Simulation summary

CdCa3O4 (space group Pm-3m), temperature: 300 by r²SCAN => lattice contribution to the thermal conductivity at 300 K, maximized over direction (Boltzmann equation, r2SCAN functional) 12.40 W m-1 K-1, Tr(κL)/3 of the isotopically pure material at 300 K (BTE, r2SCAN functional) 12.56 W m-1 K-1, τ_4ph⁻¹/τ_tot⁻¹ for heat-carrying modes (r2SCAN-BTE, T = 300 K) 12.0 %, Λ50 at 300 K (phonon BTE, r2SCAN) 135.6 nm, r2SCAN-BTE κl ∥ a at 300 K 12.40 W m-1 K-1, κph(300 K) parallel to b from the Peierls–Boltzmann equation at the r²SCAN level 12.40 W m-1 K-1
B2O3 (space group Cc), temperature: 300 by r²SCAN => lattice contribution to the thermal conductivity at 300 K, maximized over direction (Boltzmann equation, r2SCAN functional) 109.78 W m-1 K-1, Tr(κL)/3 of the isotopically pure material at 300 K (BTE, r2SCAN functional) 94.07 W m-1 K-1, τ_4ph⁻¹/τ_tot⁻¹ for heat-carrying modes (r2SCAN-BTE, T = 300 K) 1.1 %, Λ50 at 300 K (phonon BTE, r2SCAN) 130.3 nm, r2SCAN-BTE κl ∥ a at 300 K 95.88 W m-1 K-1, κph(300 K) parallel to b from the Peierls–Boltzmann equation at the r²SCAN level 87.99 W m-1 K-1; vs expt.: B2O3 (amorphous): thermal conductivity 0.58 W/(m K) (300 K)
inverse spinel SnMg2O4 (space group Imma) by r²SCAN => lattice contribution to the thermal conductivity at 300 K, maximized over direction (Boltzmann equation, r2SCAN functional) 29.15 W m-1 K-1
LaAsO4 (space group I4_1/amd), temperature: 300 by r²SCAN => lattice contribution to the thermal conductivity at 300 K, maximized over direction (Boltzmann equation, r2SCAN functional) 11.78 W m-1 K-1, Tr(κL)/3 of the isotopically pure material at 300 K (BTE, r2SCAN functional) 9.23 W m-1 K-1, τ_4ph⁻¹/τ_tot⁻¹ for heat-carrying modes (r2SCAN-BTE, T = 300 K) 5.7 %, Λ50 at 300 K (phonon BTE, r2SCAN) 32.2 nm, r2SCAN-BTE κl ∥ a at 300 K 7.94 W m-1 K-1, κph(300 K) parallel to b from the Peierls–Boltzmann equation at the r²SCAN level 7.94 W m-1 K-1
Al2ZnSiN4 (space group Pmc2_1) by r²SCAN => lattice contribution to the thermal conductivity at 300 K, maximized over direction (Boltzmann equation, r2SCAN functional) 58.39 W m-1 K-1
CdP2 (space group Pna2_1), temperature: 300 by r2SCAN+rVV10 => lattice contribution to the thermal conductivity at 300 K, maximized over direction (Boltzmann equation, r2SCAN functional) 9.67 W m-1 K-1, Tr(κL)/3 of the isotopically pure material at 300 K (BTE, r2SCAN functional) 9.23 W m-1 K-1, τ_4ph⁻¹/τ_tot⁻¹ for heat-carrying modes (r2SCAN-BTE, T = 300 K) 9.0 %, Λ50 at 300 K (phonon BTE, r2SCAN) 312.3 nm, r2SCAN-BTE κl ∥ a at 300 K 9.00 W m-1 K-1, κph(300 K) parallel to b from the Peierls–Boltzmann equation at the r²SCAN level 8.48 W m-1 K-1; vs expt.: CdP2 (P43212): thermal conductivity 15 W/(m K) (single crystal, 300 K)
4H-GaN, temperature: 300 by r²SCAN => lattice contribution to the thermal conductivity at 300 K, maximized over direction (Boltzmann equation, r2SCAN functional) 184.31 W m-1 K-1, Tr(κL)/3 of the isotopically pure material at 300 K (BTE, r2SCAN functional) 244.52 W m-1 K-1, τ_4ph⁻¹/τ_tot⁻¹ for heat-carrying modes (r2SCAN-BTE, T = 300 K) 5.0 %, Λ50 at 300 K (phonon BTE, r2SCAN) 285.8 nm, r2SCAN-BTE κl ∥ a at 300 K 184.31 W m-1 K-1, κph(300 K) parallel to b from the Peierls–Boltzmann equation at the r²SCAN level 184.31 W m-1 K-1; vs expt.: GaN (wurtzite, P63mc): thermal conductivity 215 W/(m K) (in the basal plane, low defect density, natural isotopes)
ZnO (space group F-43m), temperature: 300, grain: 20 by r²SCAN => lattice contribution to the thermal conductivity at 300 K, maximized over direction (Boltzmann equation, r2SCAN functional) 53.01 W m-1 K-1, Tr(κL)/3 of the isotopically pure material at 300 K (BTE, r2SCAN functional) 59.56 W m-1 K-1, τ_4ph⁻¹/τ_tot⁻¹ for heat-carrying modes (r2SCAN-BTE, T = 300 K) 13.8 %, Λ50 at 300 K (phonon BTE, r2SCAN) 123.1 nm, r2SCAN-BTE κl ∥ a at 300 K 53.01 W m-1 K-1, κph(300 K) parallel to b from the Peierls–Boltzmann equation at the r²SCAN level 53.01 W m-1 K-1; vs expt.: ZnO (wurtzite, P63mc): thermal conductivity 60 W/(m K) (in the basal plane)
NbKO2 (space group P6_3/mmc), temperature: 300 by r²SCAN => lattice contribution to the thermal conductivity at 300 K, maximized over direction (Boltzmann equation, r2SCAN functional) 36.11 W m-1 K-1, Tr(κL)/3 of the isotopically pure material at 300 K (BTE, r2SCAN functional) 27.94 W m-1 K-1, τ_4ph⁻¹/τ_tot⁻¹ for heat-carrying modes (r2SCAN-BTE, T = 300 K) 10.4 %, Λ50 at 300 K (phonon BTE, r2SCAN) 31.1 nm, r2SCAN-BTE κl ∥ a at 300 K 36.11 W m-1 K-1, κph(300 K) parallel to b from the Peierls–Boltzmann equation at the r²SCAN level 36.11 W m-1 K-1
CuAu-ordered Ga0.5Al0.5N, temperature: 300, grain: 20 by r²SCAN => lattice contribution to the thermal conductivity at 300 K, maximized over direction (Boltzmann equation, r2SCAN functional) 158.49 W m-1 K-1, Tr(κL)/3 of the isotopically pure material at 300 K (BTE, r2SCAN functional) 154.77 W m-1 K-1, τ_4ph⁻¹/τ_tot⁻¹ for heat-carrying modes (r2SCAN-BTE, T = 300 K) 2.0 %, Λ50 at 300 K (phonon BTE, r2SCAN) 326.2 nm, r2SCAN-BTE κl ∥ a at 300 K 158.49 W m-1 K-1, κph(300 K) parallel to b from the Peierls–Boltzmann equation at the r²SCAN level 158.49 W m-1 K-1
GaLiGe2P4 (space group I-42m), temperature: 300 by r2SCAN+rVV10 => lattice contribution to the thermal conductivity at 300 K, maximized over direction (Boltzmann equation, r2SCAN functional) 32.34 W m-1 K-1, Tr(κL)/3 of the isotopically pure material at 300 K (BTE, r2SCAN functional) 32.98 W m-1 K-1, τ_4ph⁻¹/τ_tot⁻¹ for heat-carrying modes (r2SCAN-BTE, T = 300 K) 7.1 %, Λ50 at 300 K (phonon BTE, r2SCAN) 292.7 nm, r2SCAN-BTE κl ∥ a at 300 K 32.34 W m-1 K-1, κph(300 K) parallel to b from the Peierls–Boltzmann equation at the r²SCAN level 32.34 W m-1 K-1
Be2PN3 (space group Imm2), temperature: 300 by r²SCAN => lattice contribution to the thermal conductivity at 300 K, maximized over direction (Boltzmann equation, r2SCAN functional) 292.11 W m-1 K-1, Tr(κL)/3 of the isotopically pure material at 300 K (BTE, r2SCAN functional) 192.92 W m-1 K-1, τ_4ph⁻¹/τ_tot⁻¹ for heat-carrying modes (r2SCAN-BTE, T = 300 K) 2.8 %, Λ50 at 300 K (phonon BTE, r2SCAN) 138.1 nm, r2SCAN-BTE κl ∥ a at 300 K 292.11 W m-1 K-1, κph(300 K) parallel to b from the Peierls–Boltzmann equation at the r²SCAN level 145.70 W m-1 K-1
MgHf(BO3)2 (space group R-3), temperature: 300 by r²SCAN => lattice contribution to the thermal conductivity at 300 K, maximized over direction (Boltzmann equation, r2SCAN functional) 9.97 W m-1 K-1, Tr(κL)/3 of the isotopically pure material at 300 K (BTE, r2SCAN functional) 9.43 W m-1 K-1, τ_4ph⁻¹/τ_tot⁻¹ for heat-carrying modes (r2SCAN-BTE, T = 300 K) 3.8 %, Λ50 at 300 K (phonon BTE, r2SCAN) 40.6 nm, r2SCAN-BTE κl ∥ a at 300 K 9.97 W m-1 K-1, κph(300 K) parallel to b from the Peierls–Boltzmann equation at the r²SCAN level 9.97 W m-1 K-1
NaBC (space group P6_3/mmc), temperature: 300 by r²SCAN => lattice contribution to the thermal conductivity at 300 K, maximized over direction (Boltzmann equation, r2SCAN functional) 114.53 W m-1 K-1, Tr(κL)/3 of the isotopically pure material at 300 K (BTE, r2SCAN functional) 95.35 W m-1 K-1, τ_4ph⁻¹/τ_tot⁻¹ for heat-carrying modes (r2SCAN-BTE, T = 300 K) 9.6 %, Λ50 at 300 K (phonon BTE, r2SCAN) 52.5 nm, r2SCAN-BTE κl ∥ a at 300 K 114.53 W m-1 K-1, κph(300 K) parallel to b from the Peierls–Boltzmann equation at the r²SCAN level 114.53 W m-1 K-1
GaBeCdCuTe4 (space group I-4), temperature: 300 by r2SCAN+rVV10 => lattice contribution to the thermal conductivity at 300 K, maximized over direction (Boltzmann equation, r2SCAN functional) 7.72 W m-1 K-1, Tr(κL)/3 of the isotopically pure material at 300 K (BTE, r2SCAN functional) 7.52 W m-1 K-1, τ_4ph⁻¹/τ_tot⁻¹ for heat-carrying modes (r2SCAN-BTE, T = 300 K) 16.5 %, Λ50 at 300 K (phonon BTE, r2SCAN) 184.6 nm, r2SCAN-BTE κl ∥ a at 300 K 7.72 W m-1 K-1, κph(300 K) parallel to b from the Peierls–Boltzmann equation at the r²SCAN level 7.72 W m-1 K-1
InCdAsS (space group R3m) by r2SCAN+rVV10 => lattice contribution to the thermal conductivity at 300 K, maximized over direction (Boltzmann equation, r2SCAN functional) 12.54 W m-1 K-1
ordered ZnSiAs0.5P1.5 (space group C2) by r²SCAN => lattice contribution to the thermal conductivity at 300 K, maximized over direction (Boltzmann equation, r2SCAN functional) 25.14 W m-1 K-1
YAlB2O6 (space group R-3), temperature: 300 by r²SCAN => lattice contribution to the thermal conductivity at 300 K, maximized over direction (Boltzmann equation, r2SCAN functional) 12.51 W m-1 K-1, Tr(κL)/3 of the isotopically pure material at 300 K (BTE, r2SCAN functional) 11.71 W m-1 K-1, τ_4ph⁻¹/τ_tot⁻¹ for heat-carrying modes (r2SCAN-BTE, T = 300 K) 3.7 %, Λ50 at 300 K (phonon BTE, r2SCAN) 48.9 nm, r2SCAN-BTE κl ∥ a at 300 K 12.51 W m-1 K-1, κph(300 K) parallel to b from the Peierls–Boltzmann equation at the r²SCAN level 12.51 W m-1 K-1
WYBaRbO6 (space group P4_2/mmc) by r²SCAN => lattice contribution to the thermal conductivity at 300 K, maximized over direction (Boltzmann equation, r2SCAN functional) 4.13 W m-1 K-1
CuBeAlO3 (space group P3m1), temperature: 300, grain: 20 by r²SCAN => lattice contribution to the thermal conductivity at 300 K, maximized over direction (Boltzmann equation, r2SCAN functional) 75.05 W m-1 K-1, Tr(κL)/3 of the isotopically pure material at 300 K (BTE, r2SCAN functional) 69.71 W m-1 K-1, τ_4ph⁻¹/τ_tot⁻¹ for heat-carrying modes (r2SCAN-BTE, T = 300 K) 6.4 %, Λ50 at 300 K (phonon BTE, r2SCAN) 63.2 nm, r2SCAN-BTE κl ∥ a at 300 K 75.05 W m-1 K-1, κph(300 K) parallel to b from the Peierls–Boltzmann equation at the r²SCAN level 75.05 W m-1 K-1
MgGeTeO6 (space group P42nm), temperature: 300 by r²SCAN => lattice contribution to the thermal conductivity at 300 K, maximized over direction (Boltzmann equation, r2SCAN functional) 26.99 W m-1 K-1, Tr(κL)/3 of the isotopically pure material at 300 K (BTE, r2SCAN functional) 24.80 W m-1 K-1, τ_4ph⁻¹/τ_tot⁻¹ for heat-carrying modes (r2SCAN-BTE, T = 300 K) 2.3 %, Λ50 at 300 K (phonon BTE, r2SCAN) 96.0 nm, r2SCAN-BTE κl ∥ a at 300 K 22.52 W m-1 K-1, κph(300 K) parallel to b from the Peierls–Boltzmann equation at the r²SCAN level 22.52 W m-1 K-1
ZrGeO4 (space group I41/a), temperature: 300 by r²SCAN => lattice contribution to the thermal conductivity at 300 K, maximized over direction (Boltzmann equation, r2SCAN functional) 15.14 W m-1 K-1, Tr(κL)/3 of the isotopically pure material at 300 K (BTE, r2SCAN functional) 13.57 W m-1 K-1, τ_4ph⁻¹/τ_tot⁻¹ for heat-carrying modes (r2SCAN-BTE, T = 300 K) 2.0 %, Λ50 at 300 K (phonon BTE, r2SCAN) 33.6 nm, r2SCAN-BTE κl ∥ a at 300 K 15.14 W m-1 K-1, κph(300 K) parallel to b from the Peierls–Boltzmann equation at the r²SCAN level 15.14 W m-1 K-1
AlYO3 (space group P6_3cm), temperature: 300 by r²SCAN => lattice contribution to the thermal conductivity at 300 K, maximized over direction (Boltzmann equation, r2SCAN functional) 11.47 W m-1 K-1, Tr(κL)/3 of the isotopically pure material at 300 K (BTE, r2SCAN functional) 9.35 W m-1 K-1, τ_4ph⁻¹/τ_tot⁻¹ for heat-carrying modes (r2SCAN-BTE, T = 300 K) 3.5 %, Λ50 at 300 K (phonon BTE, r2SCAN) 49.3 nm, r2SCAN-BTE κl ∥ a at 300 K 8.28 W m-1 K-1, κph(300 K) parallel to b from the Peierls–Boltzmann equation at the r²SCAN level 8.28 W m-1 K-1; vs expt.: AlYO3 (orthorhombic, Pnma): thermal conductivity 11 W/(m K) (single crystal, 300 K, undoped)
AlLiGe (space group F-43m), temperature: 300 by r²SCAN => lattice contribution to the thermal conductivity at 300 K, maximized over direction (Boltzmann equation, r2SCAN functional) 18.78 W m-1 K-1, Tr(κL)/3 of the isotopically pure material at 300 K (BTE, r2SCAN functional) 19.80 W m-1 K-1, τ_4ph⁻¹/τ_tot⁻¹ for heat-carrying modes (r2SCAN-BTE, T = 300 K) 4.5 %, Λ50 at 300 K (phonon BTE, r2SCAN) 157.3 nm, r2SCAN-BTE κl ∥ a at 300 K 18.78 W m-1 K-1, κph(300 K) parallel to b from the Peierls–Boltzmann equation at the r²SCAN level 18.78 W m-1 K-1
BeZn3Se4 (space group R3m), temperature: 300 by r²SCAN => lattice contribution to the thermal conductivity at 300 K, maximized over direction (Boltzmann equation, r2SCAN functional) 16.00 W m-1 K-1, Tr(κL)/3 of the isotopically pure material at 300 K (BTE, r2SCAN functional) 16.03 W m-1 K-1, τ_4ph⁻¹/τ_tot⁻¹ for heat-carrying modes (r2SCAN-BTE, T = 300 K) 13.2 %, Λ50 at 300 K (phonon BTE, r2SCAN) 188.0 nm, r2SCAN-BTE κl ∥ a at 300 K 16.00 W m-1 K-1, κph(300 K) parallel to b from the Peierls–Boltzmann equation at the r²SCAN level 16.00 W m-1 K-1
PbCs2Ge (space group P-42c), temperature: 300 by r²SCAN => lattice contribution to the thermal conductivity at 300 K, maximized over direction (Boltzmann equation, r2SCAN functional) 0.17 W m-1 K-1, Tr(κL)/3 of the isotopically pure material at 300 K (BTE, r2SCAN functional) 0.17 W m-1 K-1, τ_4ph⁻¹/τ_tot⁻¹ for heat-carrying modes (r2SCAN-BTE, T = 300 K) 9.2 %, Λ50 at 300 K (phonon BTE, r2SCAN) 19.3 nm, r2SCAN-BTE κl ∥ a at 300 K 0.17 W m-1 K-1, κph(300 K) parallel to b from the Peierls–Boltzmann equation at the r²SCAN level 0.17 W m-1 K-1
BiCu3La3Sb3 (space group C2) by r²SCAN => lattice contribution to the thermal conductivity at 300 K, maximized over direction (Boltzmann equation, r2SCAN functional) 2.25 W m-1 K-1
chalcopyrite-type SnZnP2 by r²SCAN => lattice contribution to the thermal conductivity at 300 K, maximized over direction (Boltzmann equation, r2SCAN functional) 38.85 W m-1 K-1
NaTaO2 (space group P63/mmc), temperature: 300 by r²SCAN => lattice contribution to the thermal conductivity at 300 K, maximized over direction (Boltzmann equation, r2SCAN functional) 66.06 W m-1 K-1, Tr(κL)/3 of the isotopically pure material at 300 K (BTE, r2SCAN functional) 46.44 W m-1 K-1, τ_4ph⁻¹/τ_tot⁻¹ for heat-carrying modes (r2SCAN-BTE, T = 300 K) 4.7 %, Λ50 at 300 K (phonon BTE, r2SCAN) 70.6 nm, r2SCAN-BTE κl ∥ a at 300 K 66.06 W m-1 K-1, κph(300 K) parallel to b from the Peierls–Boltzmann equation at the r²SCAN level 66.06 W m-1 K-1
AlTe (space group P6_3/mmc), temperature: 300 by r2SCAN+rVV10 => lattice contribution to the thermal conductivity at 300 K, maximized over direction (Boltzmann equation, r2SCAN functional) 24.46 W m-1 K-1, Tr(κL)/3 of the isotopically pure material at 300 K (BTE, r2SCAN functional) 19.11 W m-1 K-1, τ_4ph⁻¹/τ_tot⁻¹ for heat-carrying modes (r2SCAN-BTE, T = 300 K) 14.6 %, Λ50 at 300 K (phonon BTE, r2SCAN) 104.2 nm, r2SCAN-BTE κl ∥ a at 300 K 24.46 W m-1 K-1, κph(300 K) parallel to b from the Peierls–Boltzmann equation at the r²SCAN level 24.46 W m-1 K-1
Si2C (space group P42/ncm), temperature: 300 by r²SCAN => lattice contribution to the thermal conductivity at 300 K, maximized over direction (Boltzmann equation, r2SCAN functional) 180.58 W m-1 K-1, Tr(κL)/3 of the isotopically pure material at 300 K (BTE, r2SCAN functional) 176.19 W m-1 K-1, τ_4ph⁻¹/τ_tot⁻¹ for heat-carrying modes (r2SCAN-BTE, T = 300 K) 2.5 %, Λ50 at 300 K (phonon BTE, r2SCAN) 758.3 nm, r2SCAN-BTE κl ∥ a at 300 K 180.58 W m-1 K-1, κph(300 K) parallel to b from the Peierls–Boltzmann equation at the r²SCAN level 180.58 W m-1 K-1
MgCd3Te8 (space group R-3), temperature: 300 by r2SCAN+rVV10 => lattice contribution to the thermal conductivity at 300 K, maximized over direction (Boltzmann equation, r2SCAN functional) 0.91 W m-1 K-1, Tr(κL)/3 of the isotopically pure material at 300 K (BTE, r2SCAN functional) 0.89 W m-1 K-1, τ_4ph⁻¹/τ_tot⁻¹ for heat-carrying modes (r2SCAN-BTE, T = 300 K) 10.0 %, Λ50 at 300 K (phonon BTE, r2SCAN) 24.7 nm, r2SCAN-BTE κl ∥ a at 300 K 0.91 W m-1 K-1, κph(300 K) parallel to b from the Peierls–Boltzmann equation at the r²SCAN level 0.91 W m-1 K-1